DFT results

With r²SCAN+D3(BJ), we obtain for KAgF2 (space group P63/mmc) (under biaxial strain of -3% in the (11-20) plane) a cell volume per atom of 15.8 Å^3/atom.
Calculations on CaNiAgSi2 (space group I-4m2) (using the CaNiCuSi2 cell parameters) with MS-B86bl yield a density of states N(E) averaged over approximately EF ± 0.2 eV of 0.485 states/eV per atom.
With r²SCAN+SOC, we obtain for ZrMo2C (space group P63/mmc) a density of states N(E) averaged over approximately EF ± 0.2 eV of 0.694 states/eV per atom.
Calculations on RbCsO (space group F-43m) with vdW-DF-cx yield a heat of formation of -1.28 eV/atom.
With PBEsol, we obtain for Heusler YAu2In a density of states N(E) averaged over approximately EF ± 0.2 eV of 0.413 states/eV per atom, a ħω_p (directional average) of 6.271 eV and a product of resistivity and electron mean free path, averaged over directions of 11.49 10⁻¹⁶ Ω m².
With HSE12s, we obtain for Heusler ScCu2In (space group Fm-3m) a cell volume per atom of 16.5 Å^3/atom. In the lab, it shows a volume of 16.09 Å³/atom (diffraction).
Calculations on Ga6P3SbAs2 (space group Cm) with r2SCAN yield a calculated Eg of 0.64 eV.
With PBEsol, we obtain for Y3NbO7 (space group Cmcm) a heat of formation of -3.41 eV/atom.
Calculations on Bi4SOSe2Cl4 (space group Cm) (+4.5% strain along the [001] axis, no transverse cell relaxation) with rVV10 yield an E_strained − E_unstrained of 5.321 meV atom⁻¹ and a uniaxial stress (+ tensile, − compressive) of 1.193 GPa.
With HSE06, we obtain for TiIr7 (space group Fm-3m) (+2% biaxial strain parallel to (001), zero out-of-plane strain) (remark: without LO-TO splitting) a highest-frequency Γ mode without LO–TO splitting of 197 1/cm.
With PBEsol, we obtain for Ni7Ag (space group Fm-3m) (on the lattice of Pd7Ag) a minimum optical phonon frequency ω_min at the Γ point (imaginary modes negative) of 31.92 1/cm.
With PBEsol+D3(BJ), we obtain for AgCdI3 (space group C2/m) a cell volume per atom of 30.9 Å^3/atom.
Calculations on LaMnFeGe2 (space group I-4m2) with LAK (remark: doubtful: it includes the strain energy of another functional's geometry) yield a heat of formation of -0.44 eV/atom.
With AM05, we obtain for Y2Pt3PdZn2 (space group P3m1) a heat of formation of -0.88 eV/atom.
Calculations on NiRu3Cu8 (space group P-3m1) (on the lattice of Co3NiCu8) with r2SCAN yield a density of states N(E) averaged over approximately EF ± 0.4 eV of 0.628 states/eV per atom.
Calculations on Sc3IrRuTl (space group I4/mmm) with PET-OMat-S (machine-learned potential) yield a compression modulus of 92 GPa.
Calculations on V3MoSi2Ge2 (space group Pmm2) with PBEsol yield a compression modulus of 181 GPa.
With r2SCAN, we obtain for RbScZnCl6 (space group P312) a cell volume per atom of 29.4 Å^3/atom.
Calculations on Na3HgF6 (space group R3) with r²SCAN+D3(BJ)-ATM yield a heat of formation of -2.28 eV/atom.
With optB88-vdW, we obtain for ScHfMo4 (space group F-43m) (at 2.5 gigapascals) a cell volume per atom of 17.9 Å^3/atom.
Calculations on Ti5Co (space group Cmmm) with SOGGA yield a density of states N(E) averaged over approximately EF ± 0.2 eV of 1.334 states/eV per atom.
Calculations on WGeSi (space group Cmmm) with WC yield a density of states N(E) averaged over approximately EF ± 0.2 eV of 0.175 states/eV per atom.
Calculations on VP4 (space group C2/c) (under biaxial strain of -0.8% in the (100) plane) with r2SCAN yield a cell volume per atom of 15.6 Å^3/atom.
With r2SCAN, we obtain for BaIn4Ge2Si (space group P4/mmm) (using the BaMg4Ge2Si cell parameters) a density of states N(E) averaged over approximately EF ± 0.2 eV of 0.480 states/eV per atom.